compound, space group, system, method, remark, volume per atom [Å³ per atom], measured
stannite silver zinc tin sulfide, -, -, WC, -, 22.7, -
Co2 Mg1 Sc2, Immm, at a pressure of 1.5 GPa, r2SCAN, -, 16.4, -
As1 Sb1 Te3, C2/m, -, LDA, -, 29.6, -
Co5 Mg1, P-62m, -, HSE06, doubtful, 12.8, -
Ag1 Lu1 O1, P4/nmm, -, HSE06, -, 17.8, -
half-Heusler HfPdSn, -, ε_biax = -1.2% in the (111) plane, PBEsol, -, 20.4, unstrained HfPdSn (F-43m): volume = 20.83 Å³/atom (diffraction)
MgSc2O, R-3m, -, MS2, -, 17.3, -
Al3 Ru4 W1, I4/mmm, -0.75% [100] uniaxial strain, r2SCAN+D3(BJ), -, 13.5, -
Ba2 In1 Sr1, P4mm, -, PET-OMAD-S (machine-learned potential), -, 45.6, -
barium cuprate (BaCuO2), Cmmm, -, HSE06, -, 15.1, -
Ag1 Bi1 F4, I4_1/amd, ε_biax = +1.6% in the (001) plane, HSE06, -, 15.8, -
C1 N1 Ta4, I-4m2, -, PBEsol, -, 13.4, -
Hg1 O2 Zn1, C2/c, -, r2SCAN, -, 13.2, -
Cl6 Cu2 Sn1, R3, ε_biax = +1.5% in the (0001) plane, r2SCAN+D3(BJ)-ATM+SOC, -, 23.6, -
C5 Ge1 Sn2, Pm, -, PET-MAD-S 1.6 (machine-learned potential), -, 15.3, -
Fe1 Ir4, R-3m, -, LDA, -, 13.4, -